v2-sregTM run on rhombohedral molybdenum(IV) sulfide, shear strain of +4.5% between the [1-100] and [0001] directions finished: hole effective mass m_h* harmonically averaged over directions = 0.789 m₀ [measured: unstrained MoS2 (2H, P63/mmc): hole mass 0.8 m_e (in the basal plane, 20 K, ARPES)]
GLLB-SC run on triclinic C18H16N4O2 (No. 2), under 4 GPa finished: hole effective mass m_h* harmonically averaged over directions = 3.304 m₀
PBEsol run on Fr3YLu2S6 (C2/m) finished: hole effective mass m_h* harmonically averaged over directions = 0.549 m₀
r²SCAN run on monoclinic CdI3 (No. 5), (100) plane strained biaxially by +0.8% finished: hole effective mass m_h* harmonically averaged over directions = 1.537 m₀, median photon energy of the optical transitions = 5.336 eV, strain energy = 0.040 meV/atom, ⟨σ_∥⟩ (tension positive) = 0.103 GPa
AM05 run on trigonal MgBeZn2Te4 (No. 156) finished: hole effective mass m_h* harmonically averaged over directions = 0.327 m₀
mBJ run on monoclinic ordered Ga0.875Al0.125N (No. 8) finished: hole effective mass m_h* harmonically averaged over directions = 0.605 m₀
r²SCAN run on Sr4Zr3TiO12 (P4/mmm), at 2 GPa (remark: doubtful) finished: hole effective mass m_h* harmonically averaged over directions = 1.433 m₀
SCAN+rVV10 run on cubic KVN2 (No. 227) (remark: doubtful) finished: hole effective mass m_h* harmonically averaged over directions = 0.288 m₀
r²SCAN run on monoclinic UCd2O5 (No. 15), (001) plane strained biaxially by +1% finished: hole effective mass m_h* harmonically averaged over directions = 2.208 m₀, strain energy = 0.890 meV/atom, ⟨σ_∥⟩ (tension positive) = 0.983 GPa
r²SCAN run on tetragonal BaCdAsF (No. 129) finished: hole effective mass m_h* harmonically averaged over directions = 0.424 m₀
r²SCAN-L run on monoclinic dibarium silicate (Ba2SiO4) (No. 11), (100) plane strained biaxially by -1.2% (remark: doubtful) finished: hole effective mass m_h* harmonically averaged over directions = 5.346 m₀
MN15-L run on AlBNP (C2/m) finished: hole effective mass m_h* harmonically averaged over directions = 0.748 m₀
rev-vdW-DF2 run on CaPbF6 (R-3) (remark: doubtful) finished: hole effective mass m_h* harmonically averaged over directions = 8.920 m₀
HSE06 run on tetragonal zirconium orthogermanate (ZrGeO4) (No. 125), (001) plane strained biaxially by -1% (remark: doubtful) finished: hole effective mass m_h* harmonically averaged over directions = 1.985 m₀
rev-vdW-DF2 run on tetragonal Bi4Zr3O12 (No. 139) finished: hole effective mass m_h* harmonically averaged over directions = 1.667 m₀
r²SCAN+rVV10 run on monoclinic HgPbZn2S3Se (No. 8), keeping the CdHgZn2S3Se lattice finished: hole effective mass m_h* harmonically averaged over directions = 1.029 m₀
PBEsol+D3 run on rhombohedral SrAsH (No. 160) finished: hole effective mass m_h* harmonically averaged over directions = 0.231 m₀
r²SCAN+D4 run on C22H18B2 (P21/c), at 4 GPa finished: hole effective mass m_h* harmonically averaged over directions = 2.259 m₀
PBEsol run on tetragonal Li2PbGeSe4 (No. 121) finished: hole effective mass m_h* harmonically averaged over directions = 0.492 m₀, Hill-averaged shear modulus G_H = 17.27 GPa, Hill-averaged Young's modulus = 45.26 GPa, c11 = 71.10 GPa, c12 = 27.90 GPa
PBEsol run on rhombohedral GaAsO3 (No. 160) finished: hole effective mass m_h* harmonically averaged over directions = 1.567 m₀
r²SCAN+rVV10 run on tetragonal ordered Sr0.5Ca0.5TiO3 (No. 121) (remark: doubtful) finished: hole effective mass m_h* harmonically averaged over directions = 1.756 m₀
r²SCAN+rVV10 run on monoclinic C2H2Cl4 (No. 14) (remark: doubtful) finished: hole effective mass m_h* harmonically averaged over directions = 2.819 m₀
LDA run on cubic monosilane (SiH4) (No. 217), (111) plane strained biaxially by -0.8% finished: hole effective mass m_h* harmonically averaged over directions = 0.853 m₀, strain energy = 0.259 meV/atom, ⟨σ_∥⟩ (tension positive) = -0.209 GPa
TASK run on Kr (P63/mmc), at 1 GPa finished: hole effective mass m_h* harmonically averaged over directions = 2.357 m₀